Calculated properties

LiOsCa2O6 in Fm-3m, no. 225, at 6 GPa / DFT-PBE / cell parameter a: 7.586 Å / crystal density: 5.680 g/cm3 / average nearest-neighbor distance: 2.037 Å / minimum first-shell coordination distance d_min of Ca: 2.682 Å / longest Ca–neighbour distance in the first coordination sphere: 2.682 Å / relative volume change: -5.044 %
Cs2Se3 in Cmc21, no. 36 / DFT-PBEsol (remark: doubtful) / average ε∞: 6.263 / n∞ (orientational average): 2.503
cubic barium fluoride / DFT-PBE (remark: without LO-TO splitting) / highest optical phonon frequency at Γ: 230 cm-1 [experimental value: highest zone-centre phonon = 240.9 cm⁻¹ (fluorite, single crystal, 300 K, Raman spectroscopy)]
ordered Hf0.25Zr0.75O2 in Amm2, no. 38, -0.5% (010) biaxial strain / DFT-r2SCAN (remark: doubtful) / orientationally averaged effective hole mass (harmonic average): 1.547 m_0